Computed values

cubic dirubidium sulfide (pressurized to 6 GPa) was studied in DFT-PBE (remark: without LO-TO splitting), where its highest optical phonon frequency at Γ equals 206 1/cm.

Within DFT-PBEsol, MgW (space group Cmmm, no. 65) (remark: without LO-TO splitting) is found to have a highest optical phonon frequency at Γ of 292 1/cm.

YSc2In2N5 (space group Imm2, no. 44) (under biaxial strain of -2% in the (001) plane) was studied in DFT (LDA) (remark: without LO-TO splitting), where its highest optical phonon frequency at Γ equals 618 1/cm.

InGaPSb (space group P3m1, no. 156) (under biaxial strain of -1.2% in the (0001) plane) was studied in DFT-PBEsol (remark: without LO-TO splitting), where its highest optical phonon frequency at Γ equals 331 1/cm.

Within DFT-PBE, Zn4S2SeTe (space group P3m1, no. 156) (remark: without LO-TO splitting) is found to have a highest optical phonon frequency at Γ of 312 1/cm.

In experiments on WSi2 (I4/mmm), the highest zone-centre phonon is 450 cm⁻¹ (film, Raman scattering). Within PET-OMat-S (machine-learned potential), tetragonal tungsten silicide (space group I4/mmm, no. 139) (under biaxial strain of -1% in the (001) plane) (remark: without LO-TO splitting) is found to have a highest optical phonon frequency at Γ of 431 1/cm.

GeSnO4 (space group P21/c) was studied in rigid-ion Morse (force field) (remark: without LO-TO splitting), where its highest optical phonon frequency at Γ equals 915 1/cm.

As measured, unstrained TaAs (non-centrosymmetric body-centred tetragonal, I41md) has a highest zone-centre phonon of 260.9 cm⁻¹ (single crystal, 300 K, polarized Raman scattering). Within DFT-PBEsol, TaAs (tantalum monoarsenide) (space group I4_1md, no. 109) (ε_biax = +1.6% in the (001) plane, all other strains zero) (remark: without LO-TO splitting) is found to have a highest optical phonon frequency at Γ of 249 1/cm.

Within rigid-ion Morse (force field), ScZnAlO4 (space group R3m, no. 160) (under biaxial strain of -1% in the (0001) plane) (remark: without LO-TO splitting) is found to have a highest optical phonon frequency at Γ of 806 1/cm.

LaO (lanthanum monoxide) (space group Fm-3m, no. 225) was studied in PET-OMat-S (machine-learned potential) (remark: without LO-TO splitting), where its highest optical phonon frequency at Γ equals 310 1/cm.

Cr3MoO12 (space group I4mm) was studied in PET-OMat-S (machine-learned potential) (remark: without LO-TO splitting), where its highest optical phonon frequency at Γ equals 1021 1/cm.

Within SevenNet-0 (machine-learned potential), ScBi2FeO6 (space group R3, no. 146) (remark: without LO-TO splitting) is found to have a highest optical phonon frequency at Γ of 596 1/cm.